HSE06 run on monoclinic ZrTi3Co2Ni2Ge4 (Pm, monoclinic), under 1.5 GPa pressure finished: cell volume per atom = 13.9 Å³ per atom
optPBE-vdW run on rhombohedral ordered Hg0.6Zn0.4S (R3m, rhombohedral) finished: cell volume per atom = 24.5 Å³ per atom
SevenNet-l3i5 (machine-learned potential) run on Cu2CdSiS4 (Pmn21) finished: cell volume per atom = 19.5 Å³ per atom; vs observed: volume = 19.24 Å³/atom (diffraction)
HSE06 run on Cd4OS3 (Pmn21), +3% uniaxial strain along [100] finished: cell volume per atom = 23.1 Å³ per atom
r2SCAN run on Hf2InC MAX phase (P63/mmc, hexagonal), uniaxially strained by -1% along [1-100] finished: cell volume per atom = 17.4 Å³ per atom
r2SCAN run on tetragonal NaAlSiS4 (I-4, tetragonal) finished: cell volume per atom = 23.5 Å³ per atom
EAM (force field) run on AgCu (P21/m), +0.75% uniaxial strain along [001] finished: cell volume per atom = 14.6 Å³ per atom
rev-vdW-DF2 run on orthorhombic TeSeO4 (Pmmn, orthorhombic) finished: cell volume per atom = 15.5 Å³ per atom; vs observed: TeSeO4 (P1): volume = 15.14 Å³/atom (diffraction)